r2SCAN run on strontium palladium phosphide SrPd2P2 [P4/nmm] finished: volume per atom = 18.1 Å³ per atom; vs experiment: SrPd2P2 (I4/mmm): volume = 17.48 Å³/atom (diffraction)
r2SCAN+rVV10 run on S3SbTl3 [R3m] finished: volume per atom = 27.9 Å³ per atom
HSE06 run on chalcopyrite copper indium ditelluride finished: E_f = -0.43 eV per atom; vs experiment: formation enthalpy = -107.1 kJ/mol
r2SCAN run on strontium magnesium hydride Sr2MgH6 [P-3] finished: net magnetic moment μ = 0.00 Bohr magnetons per atom
r2SCAN run on KNaCd2F6 [Pmc21] finished: volume per atom = 15.1 Å³ per atom
r2SCAN+rVV10 run on intermetallic LiPdIn2(111) surface [Fm-3m] finished: electron work function = 3.56 eV
HSE06 multiphonon and radiative capture in SRH statistics run on 20-nm-thick Ga17In19N36 containing Ba–O pairs finished: decimal logarithm of the non-radiative Shockley–Read–Hall lifetime = -9.16 s
r2SCAN run on AcCuSi [P63/mmc] finished: density ρ = 7.56 g/cc, decomposition energy (negative if stable) = -40 meV/atom, atomisation energy per atom = 4.62 eV per atom, DOS at the Fermi level = 0.28 per eV per atom